crystal	space group	system	theory	theoretical E_g (direct) [eV]	experiment
silver aluminum sulfide	P3m1	-0.8% biaxial strain in the (11-20) plane	HSE12	3.396	unstrained AgAlS2 (I-42d): band gap 3.13 eV (single crystal, room-temperature gap)